Simulation summary

According to MACE-MPA-0+D3(BJ) (machine-learned potential), Al₂Ga₂InN₅ (R3m, no. 160) (ε_[11̄00] = +1.5%, uniaxial) has a strain energy Es of 1.974 meV per atom and a σ (uniaxial, tension positive) of 3.658 GPa. According to mBJ, Ti₃SrBa₂O₉ (Cmmm, no. 65) (biaxial ε∥ = +1%, (001) plane) has a theoretical band gap of 2.7 eV. According to GGA-PBEsol, NbPb₂YO₆ (Amm2, no. 38) has a theoretical density of 7.447 g/cc, a ⟨dNN⟩ of 2.044 angstrom, a length of lattice vector a of 8.034 angstrom, a lattice parameter b of 6.113 angstrom, a lattice parameter c of 6.285 angstrom and an avg. NN distance at the Y site (6 neighbors) of 2.225 angstrom. At the PBEsol+SOC level, a 2D sheet of tungsten(IV) selenide shows an average electron effective mass of 0.39 m0. According to PET-MAD-S 1.6 (machine-learned potential), MoReO₆ (P6/mmm, no. 191) (biaxially strained by +3% in the (101̄0) plane, cell otherwise fixed) has a strain energy Es of 35.33 meV per atom and an average in-plane stress (tensile positive) of 12.15 GPa. At the GGA-PBEsol level, ordered Mg₀.₅Cd₀.₅S (P3m1, no. 156) (constrained to the MgCdSe₂ lattice) (remark: without LO-TO splitting) shows a top zone-centre optical mode of 332 cm^-1. At the PET-OMAD-S (machine-learned potential) level, Hf₃CN₂ (P2₁/m, no. 11) (biaxial ε∥ = +1%, (001) plane) shows a strain energy Es of 3.421 meV per atom and an average in-plane stress (tensile positive) of 4.585 GPa. At the GGA-PBE level, zinc-blende SiGe (F-43m) (+2.4% biaxial strain in the (110) plane) (remark: without LO-TO splitting) shows a top zone-centre optical mode of 392 cm^-1. When Si0.5Ge0.5 (diamond-type random alloy, Fd-3m) is measured, the highest zone-centre phonon is 490 cm⁻¹ (film, 300 K, Raman scattering).